{"compound": "CaBiRuO6", "space_group": "P-31c, no. 163", "method": "DFT (r2SCAN)", "largest spin moment within a sphere [μB]": 1.44}
{"compound": "monoclinic CuNb2O6", "method": "DFT (r2SCAN)", "largest spin moment within a sphere [μB]": 0.69, "best other order less best altermagnet [meV per magnetic atom]": -2.9}
{"compound": "CrMn3Pd12", "space_group": "P4/mmm, no. 123", "method": "DFT (r2SCAN)", "largest spin moment within a sphere [μB]": 4.22}
{"compound": "Cs6Ni5F16", "space_group": "Cmce, no. 64", "method": "r2SCAN+U", "largest spin moment within a sphere [μB]": 1.73, "mean spin splitting in the top 1 eV of filled states [eV]": 0.001, "mean spin splitting in the bottom 1 eV of empty states [eV]": 0.00, "best other order less best altermagnet [meV per magnetic atom]": 0.0}
{"compound": "SrCaCu2O4", "space_group": "I4/mmm, no. 139", "method": "r2SCAN+U", "largest spin moment within a sphere [μB]": 0.54}
{"compound": "Y5Co", "space_group": "C2/m, no. 12", "method": "DFT (r2SCAN)", "largest spin moment within a sphere [μB]": 1.58}
{"compound": "NaNi(CO3)(SO4)", "space_group": "P21, no. 4", "method": "r2SCAN+U", "largest spin moment within a sphere [μB]": 1.47, "best other order less best altermagnet [meV per magnetic atom]": -7.8}
{"compound": "SnVSe2", "space_group": "P63/mmc, no. 194", "method": "DFT (r2SCAN)", "largest spin moment within a sphere [μB]": 1.22}
{"compound": "MgZnMoO4", "space_group": "Imma, no. 74", "method": "r2SCAN+U", "largest spin moment within a sphere [μB]": 1.06, "mean spin splitting in the top 1 eV of filled states [eV]": 0.039, "mean spin splitting in the bottom 1 eV of empty states [eV]": 0.002, "best other order less best altermagnet [meV per magnetic atom]": 0.1}
{"compound": "Ba3Fe2NpO9", "space_group": "P-3m1, no. 164", "method": "r2SCAN+U", "largest spin moment within a sphere [μB]": 3.87}
{"compound": "BiCrSnO6", "space_group": "P42nm, no. 102", "method": "r2SCAN+U", "largest spin moment within a sphere [μB]": 2.42, "best other order less best altermagnet [meV per magnetic atom]": -0.6}
{"compound": "MnCr2Ti3(PO4)6", "space_group": "P1, no. 1", "method": "r2SCAN+U", "largest spin moment within a sphere [μB]": 4.13}
{"compound": "Li4Y3PaTe8", "space_group": "R-3m, no. 166", "method": "r2SCAN+rVV10", "largest spin moment within a sphere [μB]": 1.34}
{"compound": "UReB4", "space_group": "Pbam, no. 55", "method": "DFT (r2SCAN)", "largest spin moment within a sphere [μB]": 1.37, "best other order less best altermagnet [meV per magnetic atom]": -38}
{"compound": "Na4NiRuO6", "space_group": "C2, no. 5", "method": "r2SCAN+U", "largest spin moment within a sphere [μB]": 1.46}
{"compound": "CePd2Ge2", "space_group": "I4/mmm", "method": "DFT (r2SCAN)", "largest spin moment within a sphere [μB]": 0.96, "observed": "ordered moment = 0.85 μB (for Ce, at 1.8 K, by neutron diffraction, on a polycrystal)"}
{"compound": "V6CrMn2", "space_group": "C2/m", "method": "DFT (r2SCAN)", "largest spin moment within a sphere [μB]": 2.20}
{"compound": "FeRuPt6", "space_group": "C2/m, no. 12", "method": "DFT (r2SCAN)", "largest spin moment within a sphere [μB]": 3.52}
{"compound": "Tl3Ba2USe6", "space_group": "C2/m, no. 12", "method": "r2SCAN+rVV10", "largest spin moment within a sphere [μB]": 1.37}
{"compound": "VCuAu", "space_group": "P4/nmm, no. 129", "method": "DFT (r2SCAN)", "largest spin moment within a sphere [μB]": 1.28}
{"compound": "NaPuVBr6", "space_group": "P-31c, no. 163", "method": "r2SCAN+U", "largest spin moment within a sphere [μB]": 4.81}
{"compound": "RaMnP2O7", "space_group": "P-1", "method": "r2SCAN+U", "largest spin moment within a sphere [μB]": 4.18}
{"compound": "Sr2Fe2O5", "space_group": "Fmmm, no. 69", "method": "r2SCAN+U", "largest spin moment within a sphere [μB]": 3.87, "best other order less best altermagnet [meV per magnetic atom]": -28, "observed": "Sr2Fe2O5 (Pnma): ordered moment = 4.5 μB (for Fe, 77 K)"}
{"compound": "FeB2O4", "space_group": "P-1", "method": "r2SCAN+U", "largest spin moment within a sphere [μB]": 3.48}